{"compound": "Na4Cu3FeO8", "space_group": "R-3m", "method": "r2SCAN+U", "volume [Å³/atom]": 10}
{"compound": "LaZrN2", "space_group": "R-3m", "method": "r2SCAN", "volume [Å³/atom]": 15}
{"compound": "trigonal PbV₂Cl₆", "space_group": "P-31m", "method": "r2SCAN+U+rVV10", "volume [Å³/atom]": 25}
{"compound": "SrYSn6", "space_group": "P4/mmm", "method": "r2SCAN", "volume [Å³/atom]": 27}
{"compound": "monoclinic Au₆Sn₂Si", "space_group": "P2₁/c", "method": "r2SCAN", "volume [Å³/atom]": 20}
{"compound": "MgPuF5", "space_group": "C2/c", "method": "r2SCAN", "volume [Å³/atom]": 15}
{"compound": "monoclinic CeEuAu₂", "space_group": "P2₁/m", "method": "r2SCAN", "volume [Å³/atom]": 27}
{"compound": "ZrIr", "space_group": "Cmcm", "method": "r2SCAN", "volume [Å³/atom]": 18, "experiment": "ZrIr (Pm-3m): volume = 18.26 Å³/atom (diffraction)"}
{"compound": "monoclinic Pb₅MnS₆", "space_group": "C2/m", "method": "r2SCAN+rVV10", "volume [Å³/atom]": 25}
{"compound": "YO(NO3)", "space_group": "Pcca", "method": "r2SCAN+rVV10", "volume [Å³/atom]": 11}
{"compound": "SrPd6Bi4", "space_group": "P-6m2", "method": "r2SCAN", "volume [Å³/atom]": 22}
{"compound": "Sr2Ge2Sb", "space_group": "P4/mbm", "method": "r2SCAN+rVV10", "volume [Å³/atom]": 28}
{"compound": "monoclinic FePd₈Au₂", "space_group": "C2/m", "method": "r2SCAN", "volume [Å³/atom]": 15}
{"compound": "trigonal SrDyIO₆", "space_group": "P-31c", "method": "r2SCAN", "volume [Å³/atom]": 15}
{"compound": "triclinic C₁₅H₁₀Cl₃NO₂", "space_group": "P-1", "method": "r2SCAN+rVV10", "volume [Å³/atom]": 11}
{"compound": "tetragonal VMnGa", "space_group": "I4mm", "method": "r2SCAN", "volume [Å³/atom]": 14}
{"compound": "rhombohedral Ba₂Au₆InSi", "space_group": "R-3m", "method": "r2SCAN", "volume [Å³/atom]": 25}
{"compound": "orthorhombic SnTe₂ (tin ditelluride)", "space_group": "Ibam", "method": "r2SCAN+rVV10", "volume [Å³/atom]": 39}
{"compound": "rhombohedral PbFe(BO₃)₂", "space_group": "R-3", "method": "r2SCAN+U", "volume [Å³/atom]": 11}
{"compound": "monoclinic LuTaO₄ (lutetium orthotantalate)", "space_group": "P2₁/c", "method": "r2SCAN", "volume [Å³/atom]": 12, "experiment": "LuTaO4 (P2/c): volume = 11.92 Å³/atom (diffraction)"}
{"compound": "tetragonal gamma-lithium metaaluminate", "method": "r2SCAN", "volume [Å³/atom]": 10, "experiment": "volume = 10.43 Å³/atom (345 K, diffraction)"}
{"compound": "orthorhombic VRh₅", "space_group": "Cmmm", "method": "r2SCAN", "volume [Å³/atom]": 14}
{"compound": "C11H13FN2O5", "space_group": "P-1", "method": "r2SCAN+rVV10", "volume [Å³/atom]": 9}
{"compound": "tetragonal Mg₁₄CoMnO₁₆", "space_group": "P4/mmm", "method": "r2SCAN+U", "volume [Å³/atom]": 9}